Simulation summary

Al₃PAsSb (P3m1) | PBEsol (remark: without LO-TO splitting) | highest optical phonon frequency at Γ 425 cm^-1
VNO₂F₆ (Cmmm), at 2 GPa | rVV10 (remark: doubtful: it relaxed to a cell whose proportions differ from the given one's by over 8%; without LO-TO splitting) | highest optical phonon frequency at Γ 2324 cm^-1
AgGeP (R3m) | PBEsol (remark: without LO-TO splitting) | highest optical phonon frequency at Γ 327 cm^-1
Li₂ZnCl₂Br₂ (Cmmm) | r2SCAN (remark: without LO-TO splitting) | highest optical phonon frequency at Γ 329 cm^-1
AgZn₂Ga (R3m) | HSE06 (remark: without LO-TO splitting) | highest optical phonon frequency at Γ 202 cm^-1
triiodoborane (BI₃) (P6₃/m), at 8 GPa | LDA (remark: without LO-TO splitting) | highest optical phonon frequency at Γ 730 cm^-1
PbGeSi (C2/m) | PBEsol (remark: without LO-TO splitting) | highest optical phonon frequency at Γ 403 cm^-1
MgTiAg4 (Cmmm) | PET-OMAD-S (machine-learned potential) (remark: without LO-TO splitting) | highest optical phonon frequency at Γ 253 cm^-1
LaSb2O4I (P4/mmm) | HSE06 (remark: without LO-TO splitting) | highest optical phonon frequency at Γ 528 cm^-1
CuHg₂GaSe₄ (I4̄) | PBEsol (remark: without LO-TO splitting) | highest optical phonon frequency at Γ 238 cm^-1
zinc-blende AlAs (F-43m), +2% biaxial strain in the (111) plane, other dimensions held | r2SCAN+D4 (remark: without LO-TO splitting) | highest optical phonon frequency at Γ 350 cm^-1 [experiment: unstrained AlAs (zinc blende, F-43m): highest zone-centre phonon 363 cm⁻¹ (Raman)]
InCrO₂ (R3̄m), +1.5% biaxial strain in the (11-20) plane | HSE06 (remark: without LO-TO splitting) | highest optical phonon frequency at Γ 609 cm^-1